Nd2NiB10 (Pbam): calculated and measured properties

### Volume
| source | value | notes |
|---|---|---|
| PBE | 10.19 Å³/atom | calculated |
| r2SCAN | 10.16 Å³/atom | calculated |
| expt. | 10.14 Å³/atom | diffraction |